Calculated properties

When BeSc2SiN4 [I-42m] is calculated with HSE, the volume per atom is 11.3 Å^3/atom.
We ran r²SCAN+rVV10 on In4Pd6SnPb [C2/m] and found that its volume per atom is 17.9 Å^3/atom.
When Y3NiZn2Al3 [P-62m] (+2% uniaxial strain along [0001]) is calculated with GGA-PBEsol, the volume per atom is 19.0 Å^3/atom.
When akimotoite (MgSiO3) (-3% biaxial strain in the (11-20) plane) is calculated with r²SCAN, the volume per atom is 8.4 Å^3/atom. In the lab, unstrained MgSiO3 (R-3) shows a volume of 8.75 Å³/atom (diffraction).
When Ru6Cu2IrCo6 [Cm] (+0.8% uniaxial strain along [001]) is calculated with r²SCAN (remark: not the ground state), the volume per atom is 12.7 Å^3/atom.
We ran PET-OMat-S (machine-learned potential) on NpSi3 [P4/mmm] (+0.8% biaxial strain in the (001) plane) and found that its volume per atom is 16.2 Å^3/atom.
When Ta3O8 [Pmma] (-0.75% uniaxial strain along [010]) is calculated with r²SCAN, the volume per atom is 13.4 Å^3/atom. In experiments on unstrained Ta3O8 (Pmma), the volume is 13.02 Å³/atom (diffraction).
We ran GGA-PBEsol on BaSrMgGa2As4 [Cm] and found that its volume per atom is 24.1 Å^3/atom.
When Pt6HfGe4 [P-6m2] is calculated with r²SCAN, the volume per atom is 16.4 Å^3/atom.
We ran DFT-LDA on Sn3CdS4 [Pm-3m] and found that its volume per atom is 22.1 Å^3/atom.
We ran GGA-PBEsol on TaMoSi2C4 [P3m1] (at 4 GPa) and found that its volume per atom is 11.5 Å^3/atom.
We ran r²SCAN on RuIrNi3Al5 [P4mm] and found that its volume per atom is 12.4 Å^3/atom.
We ran GGA-PBEsol on AgMg5 [I4/mcm] and found that its volume per atom is 22.2 Å^3/atom.
We ran r²SCAN on Sc4Hf2TlIn [P4/mmm] (+1.5% biaxial strain in the (001) plane) and found that its volume per atom is 23.1 Å^3/atom.
We ran r²SCAN on Ti3GaN2 [P63/mmc] (at 5 GPa) and found that its volume per atom is 11.5 Å^3/atom.
We ran r²SCAN on HgSb2SeSCl2 [Cm] (-2% biaxial strain in the (100) plane) and found that its volume per atom is 28.5 Å^3/atom.